Task: estimate the BEEF-vdW result for CsPrS2 [R-3m, rhombohedral].
Answer: volume 32.4 Å³ per atom

Q: What does DFT (r2SCAN) give for V2SiP2S2 [P-6m2, hexagonal]?
A: The volume is 16.3 Å³ per atom.

Task: estimate the DFT (r2SCAN) result for Ga4BN4As [R3m, rhombohedral] (at 1 GPa).
Answer: volume 12.5 Å³ per atom

Task: estimate the r²SCAN+D3(BJ) result for HBr phase III ((001) biaxial strain, ε = +2.4%) (remark: doubtful).
Answer: volume 22.6 Å³ per atom
Experiment gives unstrained HBr (Cmc21) a volume of 23.36 Å³/atom (diffraction).

Task: estimate the DFT (PBEsol) result for TbMnSb2 [P4/nmm] (-1.2% biaxial strain in the (001) plane).
Answer: volume 22.0 Å³ per atom

Q: What does PET-OMAD-S (machine-learned potential) give for Mg2PbZnTe4 [Cm, monoclinic]?
A: The volume is 32.3 Å³ per atom.

Q: What does PET-OMat-S (machine-learned potential) give for L12 Fe3Ga [Pm-3m, cubic] (-2.25% uniaxial strain parallel to [111])?
A: The volume is 12.0 Å³ per atom.
Experiment gives unstrained Fe3Ga (Pm-3m) a volume of 12.45 Å³/atom (diffraction).

Task: estimate the DFT (PBEsol) result for NbWMn4 [P-3m1, trigonal] ((0001) biaxial strain, ε = +1%).
Answer: volume 12.5 Å³ per atom

Task: estimate the DFT (PBEsol) result for Sb [Im-3m].
Answer: volume 25.9 Å³ per atom
In experiments on Sb (R-3m), the volume is 29.96 Å³/atom (4 K, diffraction).

Q: What does LAK give for SrSn2Sb2 [R-3m, rhombohedral]?
A: The volume is 36.0 Å³ per atom.

Task: estimate the DFT (r2SCAN) result for Ba4CoCuSi6 [Fmm2, orthorhombic].
Answer: volume 25.1 Å³ per atom

Task: estimate the DFT (r2SCAN) result for Fe [Fm-3m, cubic] (parallel spins) (remark: doubtful).
Answer: volume 12.2 Å³ per atom
When Fe (Im-3m) is measured, the volume is 11.78 Å³/atom (diffraction).

Task: estimate the r²SCAN+rVV10 result for Pd2Se3 [R-3m, rhombohedral].
Answer: volume 19.6 Å³ per atom

Q: What does DFT (r2SCAN) give for MoReGaC [P-3m1, trigonal]?
A: The volume is 12.8 Å³ per atom.

Task: estimate the PET-OMat-S (machine-learned potential) result for PdSn3 [Cmce, orthorhombic] ((100) biaxial strain, ε = +1%).
Answer: volume 24.0 Å³ per atom
Measurements on unstrained PdSn3 (Cmce) find a volume of 22.45 Å³/atom (diffraction).

Task: estimate the MACE-MPA-0 (machine-learned potential) result for HfPdAgAl [F-43m, cubic].
Answer: volume 17.3 Å³ per atom

Q: What does DFT (r2SCAN) give for MgVPO6 [Cm, monoclinic]?
A: The volume is 11.7 Å³ per atom.

Q: What does hybrid DFT (HSE06) give for PtCu2Al3 [P-3m1, trigonal]?
A: The volume is 13.6 Å³ per atom.

Q: What does rev-vdW-DF2 give for Ta2Te3 [C2/m, monoclinic] (-1% uniaxial strain parallel to [010])?
A: The volume is 26.2 Å³ per atom.
As measured, unstrained Ta2Te3 (C2/m) has a volume of 25.83 Å³/atom (diffraction).

Task: estimate the PET-OMAD-S (machine-learned potential) result for ZrNbMo2Cr4C4 [I4mm] (at 7.5 GPa).
Answer: volume 11.0 Å³ per atom

Q: What does DFT (r2SCAN) give for Sc2GeSe4 [C2/m, monoclinic]?
A: The volume is 24.5 Å³ per atom.

Task: estimate the PET-OMAD-S (machine-learned potential) result for Zr3TiAs4 [P3m1, trigonal] (at 7.5 GPa).
Answer: volume 18.1 Å³ per atom

Task: estimate the PET-OMat-S (machine-learned potential) result for WRu3CoSi5 [P4mm, tetragonal] ((001) biaxial strain, ε = +2.4%).
Answer: volume 13.0 Å³ per atom

Q: What does MACE-MPA-0 (machine-learned potential) give for Ta4WMo3 [Fmmm, orthorhombic]?
A: The volume is 16.9 Å³ per atom.